Computed values

GGA-PBE predicts that tetragonal Nb2SrPbO6 (P4/mmm) has a density of states within about 0.2 eV of the Fermi level of 0.326 states/eV per atom.
PET-OMAD-S (machine-learned potential) gives Mg2SnSiN4 (I-4) a lowest optical phonon at the zone centre (negative if imaginary) of 217.2 cm⁻¹.
GGA-PBEsol gives WTaGeSi3 (P4mm) a volume of 14.3 Å³/atom.
optB88-vdW gives cubic WS3 (tungsten trisulfide) (Pm-3m) (+2.4% biaxial strain in the (111) plane) (remark: doubtful) a lowest optical phonon at the zone centre (negative if imaginary) of -68.92 cm⁻¹.
GGA-PBE gives tetragonal Eu2SrPBi (P4/mmm) (on the lattice of Ba2SrPBi) (remark: doubtful) a density of states within about 0.2 eV of the Fermi level of 0.726 states/eV per atom and a spin polarisation near the Fermi level of 91.27 %.
GFN1-xTB (tight binding) predicts that WZ indium phosphide has a volume of 26.7 Å³/atom. In the lab, InP (F-43m) shows a volume of 25.41 Å³/atom (diffraction).
r²SCAN predicts that orthorhombic YSc4N5 (Immm) has a density of 4.665 g/cm³, a mean distance to the nearest neighbour of 2.249 Å, a lattice constant a of 3.234 Å, a lattice constant b of 4.600 Å, a lattice constant c of 16.21 Å and a mean distance from the Y site to its 6 nearest neighbours of 2.348 Å.
GGA-PBE gives In2Te5 (I4/m) a hole mass (harmonic mean over directions) of 0.456 m_e.
DFT-LDA gives a 2D form of ordered AlSe0.5S0.5 an electron affinity of 4.23 eV.
PET-OMat-S (machine-learned potential) predicts that hexagonal MnRb6O4 (P63mc) (remark: not the ground state) has an elastic constant C44 of 9.41 GPa, a Poisson's ratio (Hill average) of 0.301, a longitudinal speed of sound in a polycrystal of 3.089 km/s, a transverse speed of sound in a polycrystal of 1.648 km/s and an elastic Debye temperature of 192.7 K.
WC predicts that a 2D form of CdBr2 (cadmium bromide) has a theoretical smallest direct gap of 3.325 eV.
PET-OMAD-S+D3(BJ) (machine-learned potential) predicts that GaAl2As3 (P3m1) has a volume of 22.2 Å³/atom.
GGA-PBE gives rhombohedral ordered MgSn0.5Si0.5O3 (R3) a mean electron effective mass of 0.36 m_e.
vdW-DF-cx gives trigonal ordered TaW0.5Mo0.5Se4 (P3m1) a density of states within about 0.4 eV of the Fermi level of 0.353 states/eV per atom.
LDA+U gives CrAlO2Cl2 (Pmm2) (+1.5% uniaxial strain along [010]) (remark: doubtful) a hole mass (harmonic mean over directions) of 1.251 m_e.
GGA-PBEsol predicts that ScInO3 (R-3) (+1% biaxial strain in the (0001) plane) has a volume of 13.2 Å³/atom.
optB88-vdW predicts that a 2D form of PtSnSe4 (remark: without LO-TO splitting) has a highest zone-center phonon frequency of 226 cm-1.
DFT-LDA predicts that Si2GeO6 (C222) (-1% biaxial strain in the (010) plane) (remark: doubtful) has a hole mass (harmonic mean over directions) of 2.860 m_e.
r²SCAN+D3(BJ)-ATM gives CdI2-type hafnium disulfide (+2% uniaxial strain along [1-100], other dimensions held) (remark: without LO-TO splitting) a highest zone-center phonon frequency of 328 cm-1. Experiment gives unstrained HfS2 (P-3m1) a highest zone-centre phonon of 336 cm⁻¹ (single crystal, Raman scattering).
GGA-PBE predicts that FeCoB2 (Pmn21) (+1.2% shear strain between [001] and [100]) has a net magnetic moment of 0.28 μB/atom.
MACE-MPA-0 (machine-learned potential) gives zinc-blende hafnium carbide (F-43m) a volume of 16.0 Å³/atom.
MACE-MPA-0 (machine-learned potential) predicts that triclinic LaYSiGeO7 (P1) (+2.4% biaxial strain in the (010) plane) has an energy relative to the unstrained cell of 7.890 meV/atom and a mean in-plane stress, positive in tension of 3.546 GPa.
HSE predicts that a sheet of Cr2I2ClBr3 (-0.5% biaxial strain in its plane) has a net magnetic moment of 0.75 μB/atom.
GW (G0W0 from PBEsol) gives monoclinic Ge2Si (C2/m) a theoretical smallest direct gap of 1.423 eV.
PET-OMat-S (machine-learned potential) predicts that wurtzite indium arsenide (P63mc) (-1% biaxial strain in the (11-20) plane) has a lowest optical phonon at the zone centre (negative if imaginary) of 38.93 cm⁻¹.
GW (G0W0 from PBE) predicts that zinc-blende SiGe (F-43m) has a theoretical smallest direct gap of 2.337 eV.
SevenNet-0+D3(BJ) (machine-learned potential) gives hexagonal VBiC2 (P63mc) (-2.4% biaxial strain in the (0001) plane) (remark: doubtful: it relaxed to a cell whose proportions differ from the given one's by over 8%; without LO-TO splitting) a highest zone-center phonon frequency of 837 cm-1.
PBE+D3(BJ) gives trigonal VInTe3 (P3m1) (-2% biaxial strain in the (0001) plane) a strain normal to the (0001) plane of 1.291 %.
Stillinger-Weber (force field) predicts that monoclinic Zn5HgTe6 (Pm) (remark: without LO-TO splitting) has a highest zone-center phonon frequency of 275 cm-1.
GGA-PBEsol predicts that Sc2InAlO6 (R3) (+1% biaxial strain in the (0001) plane) has a mean electron effective mass of 0.49 m_e.
GFN1-xTB (tight binding) gives monoclinic ordered Ge0.25Si0.75 (C2/m) (-1.5% uniaxial strain along [100]) an energy relative to the unstrained cell of 2.087 meV/atom and a uniaxial stress, positive in tension of -1.980 GPa.
r²SCAN+D3(BJ) predicts that trigonal Sn2CuAu (P3m1) (remark: doubtful: it includes the strain energy of another functional's geometry) has a formation energy of -0.08 eV/atom.